Within PET-OMat-S (machine-learned potential), ordered MnCo2Ge0.75Si0.25 (No. 166) is found to have a shear modulus (Hill average) of 90.34 GPa, a Young's modulus (Hill average) of 235.7 GPa, an elastic constant C11 of 349.4 GPa, an elastic constant C12 of 139.8 GPa, an elastic constant C13 of 113.4 GPa and an elastic constant C33 of 376.0 GPa.

C8H7NO2 (No. 4) was studied in rVV10, where its volume equals 9 Å³ per atom. In the lab, it shows a volume of 9.86 Å³/atom (110 K, diffraction).